Calculated properties

GaNi [P213] by r2SCAN+rVV10 => E_form -0.41 eV per atom; vs measured: GaNi (Pm-3m): formation enthalpy = -89.7 kJ/mol, or -0.465 eV per atom (give or take 0.02, by high-temperature direct synthesis calorimetry)